First-principles data

* CsRb₂TlCl₄ (P2/m): PET-OMat-S (machine-learned potential) volume per atom 38 Å³/atom
* BeCd₂ZnS₄ (R3m): LAK calculated minimum vertical band gap 2.414 eV
* β-cristobalite SiO₂ (I4̄2d), +2% strain applied along the [110] axis: HSE06 calculated minimum vertical band gap 7.597 eV; vs experimental value: unstrained SiO2 (P42/mnm): optical gap 8.75 eV (single crystal, 290 K, optical absorption threshold)
* Na₃MoO₃F₃ (R3), -4.5% (0001) biaxial strain: PET-OMat-S (machine-learned potential) volume per atom 13 Å³/atom; vs experimental value: unstrained Na3MoO3F3 (R3): volume 13.31 Å³/atom (diffraction)
* Cd₄HgSeTe₄ (I4̄), -1.2% strain applied along the [110] axis: Stillinger-Weber (force field) elastic strain energy 0.725 meV per atom, applied uniaxial stress (σ > 0 for tension) -0.603 GPa
* Ag₆TeO₆ (R3̄): HSE06 (remark: doubtful: it relaxed to a cell whose proportions differ from the given one's by over 8%) formation energy -0.4 eV atom⁻¹
* BaY₃Pd (Pm3̄m): LDA K0 49 GPa
* Rb₂PdAuF₆ (Fm3̄m): r2SCAN+rVV10 volume per atom 16 Å³/atom
* Pd₃WS₃Se₂ (Cm): PBEsol (remark: doubtful: the average over energy may be far from the value at the Fermi level itself, and can even change the other way) D(E) averaged from about 0.2 eV below to about 0.2 eV above EF 0.443 states/eV per atom
* CuAu-ordered AlGaN₂: PBEsol volume per atom 11 Å³/atom
* Cd3Mg2SeTe4 (I-4m2): PBEsol wavenumber of the lowest-lying optical phonon at the Brillouin zone centre (negative if imaginary) 29.88 cm^-1
* CdZn₂S₃ (I4̄m2), +3% biaxial strain parallel to (001), zero out-of-plane strain: DSH calculated minimum vertical band gap 3.024 eV